Calculations on C2H6Br2SSe (P21/c) (at 0.5 GPa) with rVV10 yield an average volume per atom of 14.5 A^3/atom. As measured, C2H6Br2SSe (P21/c) at ambient pressure has a volume of 14.88 Å³/atom (100 K, diffraction).
With SevenNet-0 (machine-learned potential), we obtain for rhombohedral CdIn2SiO6 (R-3) an average volume per atom of 11.9 A^3/atom.
With DFT-PBEsol, we obtain for hexagonal Y2NiGe3 (P6/mmm) ((11-20)-plane biaxial strain: +1.5%) an average volume per atom of 19.5 A^3/atom.
Calculations on tetragonal FeIr4In3 (P4/mmm) with DFT-PBEsol yield an average volume per atom of 15.7 A^3/atom.